{"compound": "Ru3Nb2La", "space_group": "#123", "method": "hybrid DFT (HSE06)", "B0 [GPa]": 174}
{"compound": "TeO2", "space_group": "#41", "method": "rVV10", "remark": "doubtful: so small a gap may close between the k-points", "calculated band gap [eV]": 0.03, "measured": "TeO2 (amorphous): optical gap 3.79 eV (bulk glass)"}
{"compound": "delafossite PdCoO2", "space_group": "R-3m", "system": "at 7.5 GPa", "method": "DFT (r2SCAN)", "lattice constant a [Å]": 2.789, "unit cell dimension c [Å]": 17.66, "calculated density [g/cm^3]": 8.265, "average distance from each atom to its closest neighbor [Å]": 1.902, "min. O–1NN distance [Å]": 1.875, "d_max from O to its first coordination shell [Å]": 1.981, "measured": "PdCoO2 (3R delafossite, R-3m) at ambient pressure: a = 2.83, c = 17.73 Å (300 K)"}
{"compound": "AlB2-type TiB2", "space_group": "P6/mmm", "system": "-2.25% uniaxial strain along [11-20]", "method": "DFT (r2SCAN)", "mean density of states in a window of roughly ±0.2 eV centred on EF [states/eV per atom]": 0.129, "E_strained − E_unstrained [meV per atom]": 9.169, "uniaxial tensile stress (negative in compression) [GPa]": -15.53}
{"compound": "Sc2Zn2Sn", "space_group": "Cmmm", "method": "HSE03", "remark": "without LO-TO splitting", "top zone-centre optical mode [cm-1]": 249}
{"compound": "fluorite-type Al2Pt", "system": "uniaxial ε_[111] = +2.4%, ε⊥ = 0", "method": "DFT (r2SCAN)", "min. optical phonon freq. at Γ (imag. as negative) [cm-1]": 219.3}
{"compound": "alpha-quartz GeO2", "space_group": "P3121", "method": "hybrid DFT (HSE06)", "remark": "without LO-TO splitting", "top zone-centre optical mode [cm-1]": 972, "measured": "highest zone-centre phonon 960 cm⁻¹ (Raman)"}
{"compound": "BiAgCa", "space_group": "#186", "method": "DFT (r2SCAN)", "min. optical phonon freq. at Γ (imag. as negative) [cm-1]": 56.27}
{"compound": "GaPO4", "space_group": "I-4", "system": "+0.5% uniaxial strain along [110]", "method": "GLLB-SC", "calculated band gap [eV]": 8.63, "measured": "unstrained GaPO4 (P3121): band gap 7.1 eV"}
{"compound": "InAl4NAs4", "space_group": "R3m", "method": "DFT-PBEsol", "volume per atom [A^3/atom]": 21.2}
{"compound": "Sr2AuO2F", "space_group": "R-3m", "method": "DFT-PBEsol", "remark": "doubtful", "direction-averaged hole mass mh (harmonic mean) [mₑ]": 5.209}
{"compound": "TlK2RbBr4", "space_group": "#10", "method": "hybrid DFT (HSE06)", "B0 [GPa]": 14}